Simulation summary

According to SCAN+rVV10, the (110) facet of NiCuAl2 (space group P4/mmm) (thickness t = 4.1 Å) (remark: doubtful: it includes the strain energy of another functional's geometry) has a surface energy of 1.75 J/m².

At the DFT-r2SCAN level, Sc3Cu2Zn (space group P4/mmm) shows a density of states within about 0.4 eV of the Fermi level of 0.713 states/eV per atom.

According to DFT-r2SCAN, potassium cuprate(III) (space group Cmcm) has a volume of 17.3 Å³ per atom. Experiment gives it a volume of 17.39 Å³/atom (diffraction).

At the DFT-PBEsol level, YbAgIn2 (space group Cmcm) shows a volume of 22.8 Å³ per atom.

According to DFT-HSE06, Ba4In2Te3Se5 (space group P1) has a calculated band gap of 0.00 eV.

According to r2SCAN+D4, the (010) facet of Mg2Cd2STe3 (space group Cm) (thickness t = 11.1 Å) has a surface energy of 0.41 J/m².

According to DFT-r2SCAN, Bi substituting for Sn (site 3 of 5) in SiSn (space group C2) (1 in 15) (remark: doubtful) has a substitution energy of 0.91 eV.

At the CAM-B3LYP level, fluorine at the oxygen position in RaBiO2I (space group C2/c) (site fraction 1/12) (remark: doubtful) shows a calculated widest gap near the Fermi level of 4.253 eV.

At the DFT-HSE06 level, the (110) facet of BaSr4Ca (space group P4/mmm) (thickness t = 10.0 Å) (remark: doubtful: the cells may differ in a second way, such as a distortion that only some of them made, so their differences needn't come from the stated change) shows a work function of 2.50 eV.

At the MACE-MPA-0 (machine-learned potential) level, TiIrCoAl (space group P4mm) shows an elastic constant C44 of 105.5 GPa, a Poisson's ratio (Hill average) of 0.329, a longitudinal speed of sound in a polycrystal of 5.597 km/s, a transverse speed of sound in a polycrystal of 2.826 km/s and an elastic Debye temperature of 396.8 K.

At the MACE-MPA-0 (machine-learned potential) level, NpSe (space group Fm-3m) shows an energy of formation of -1.08 eV per atom.

At the LDA+U level, Mg2NiPdO6 (space group R3) (remark: doubtful: it includes the strain energy of another functional's geometry) shows an energy of mixing from MgNiO3 and MgPdO3 in the R-3 structure of 4.793 meV/atom.